Computed values

Formula	Space group	Case	Method	Remark	Result	lab value
Ga3PAs2	P3m1	-	MS2	-	calculated widest band gap in the vicinity of the Fermi level 1.273 eV; calculated occupied-unoccupied gap 1.273 eV	-
Be2BO3F	R-3c	tin dopant on a boron site, 1/6 substitution	HSE06	-	calculated widest band gap in the vicinity of the Fermi level 3.945 eV; calculated occupied-unoccupied gap 2.009 eV; M_tot per cell 1 μ_B	-
Mg2SnGeN4	Pmn2_1	-	HSE06	-	calculated widest band gap in the vicinity of the Fermi level 2.759 eV; calculated occupied-unoccupied gap 2.759 eV	-
CsCuS	Cmcm	phosphorus dopant on a sulfur site, 1/12 substitution	PBEsol	-	calculated widest band gap in the vicinity of the Fermi level 1.291 eV; calculated occupied-unoccupied gap 0.056 eV	-
Sr3In2As4	C2/m	neutral strontium vacancy defect (5-fold site), supercell size: 27 atoms	HSE06	-	calculated widest band gap in the vicinity of the Fermi level 0.599 eV; calculated occupied-unoccupied gap 0.000 eV	-
BeZnS2	Pna21	Sb substituting for Zn, 1 in 8	r2SCAN	-	calculated widest band gap in the vicinity of the Fermi level 0.822 eV; calculated occupied-unoccupied gap 0.822 eV	-
Ba2SrTi3O9	Cm	-	MVS	-	calculated widest band gap in the vicinity of the Fermi level 2.580 eV; calculated occupied-unoccupied gap 2.580 eV	-
KMgCuS2	P-1	P substituting for S, 1 in 12	r2SCAN	-	calculated widest band gap in the vicinity of the Fermi level 1.980 eV; calculated occupied-unoccupied gap 0.386 eV	-
low cristobalite (SiO2)	-	hydrogen dopant on an oxygen site, 1/32 substitution	mBJ	doubtful	calculated widest band gap in the vicinity of the Fermi level 5.792 eV	undoped SiO2 (quartz, P3121): band gap 9.0 eV (approximate)
CrSi2	Fddd	-	sX-LDA	-	calculated widest band gap in the vicinity of the Fermi level 0.338 eV; calculated occupied-unoccupied gap 0.338 eV	CrSi2 (P6222): band gap 0.35 eV
Cs2SrMnBr6	P-3m1	neutral Li interstitial, 30-atom cell	LDA	-	calculated widest band gap in the vicinity of the Fermi level 1.816 eV; calculated occupied-unoccupied gap 0.000 eV	-
Ba2CaSnSe4	P2/m	-	B1WC	-	calculated widest band gap in the vicinity of the Fermi level 2.352 eV; calculated occupied-unoccupied gap 2.352 eV	-
ZrTi2O6	C2	neutral Zr-on-Ti antisite, 36-atom cell	evGW@r2SCAN	-	calculated widest band gap in the vicinity of the Fermi level 7.619 eV; calculated occupied-unoccupied gap 7.619 eV	-
FeB2O4	C2/c	-	LC-ωPBE	not the ground state	calculated widest band gap in the vicinity of the Fermi level 9.559 eV; calculated occupied-unoccupied gap 9.559 eV; maximum atom-resolved spin moment 3.602 μ_B	-
CuNb2O6	P-1	silver dopant on a copper site, 1/4 substitution	HSE06	not the ground state; doubtful	calculated widest band gap in the vicinity of the Fermi level 2.120 eV	CuNb2O6 (phase not stated): band gap 1.9 eV (powder, p-type, solution combustion synthesis, calcined at 600 C)
Y3Ag3SnSe8	R-3m	cadmium dopant on a silver site, 1/6 substitution	LDA	-	calculated widest band gap in the vicinity of the Fermi level 0.281 eV; calculated occupied-unoccupied gap 0.000 eV	-
Zn5S2Se3	Cm	-	r2SCAN	-	calculated widest band gap in the vicinity of the Fermi level 1.970 eV; calculated occupied-unoccupied gap 1.970 eV	ZnS0.4Se0.6 (alloy, F-43m): band gap 2.83 eV (film, optical transmittance)
BaZnCr2O8	R-3	neutral oxygen vacancy defect (2-fold site), supercell size: 36 atoms	r2SCAN	doubtful	calculated widest band gap in the vicinity of the Fermi level 1.339 eV	-
fergusonite YNbO4	-	bismuth dopant on a niobium site, 1/4 substitution	WC	-	calculated widest band gap in the vicinity of the Fermi level 1.985 eV; calculated occupied-unoccupied gap 1.985 eV	undoped YNbO4 (monoclinic fergusonite, C2/c): band gap 4.55 eV (powder, UV-vis diffuse reflectance)
CuAsO4	I-4	neutral hydrogen interstitial, supercell size: 24 atoms	SCAN+rVV10	doubtful	calculated widest band gap in the vicinity of the Fermi level 1.336 eV	-
WSTe	P1	antimony dopant on a tellurium site (site 1 of 4), 1/8 substitution	rVV10	doubtful: it relaxed to a cell whose proportions differ from the given one's by over 8%	calculated widest band gap in the vicinity of the Fermi level 0.458 eV; calculated occupied-unoccupied gap 0.000 eV	-
Ba3Ga3Si2NbO14	P321	-	r2SCAN+D3(BJ)	-	calculated widest band gap in the vicinity of the Fermi level 4.125 eV; calculated occupied-unoccupied gap 4.125 eV	-
rhombohedral LaGaO3	R-3c	arsenic dopant on a gallium site, 1/6 substitution	HSE06	-	calculated widest band gap in the vicinity of the Fermi level 3.070 eV; calculated occupied-unoccupied gap 3.070 eV	undoped LaGaO3 (orthorhombic perovskite, Pnma): band gap 4.4 eV
Rb2FeI4	P2_1	neutral iodine vacancy defect (site 3 of 4), supercell size: 28 atoms	PBEsol0	doubtful	calculated widest band gap in the vicinity of the Fermi level 1.383 eV; calculated occupied-unoccupied gap 1.383 eV	-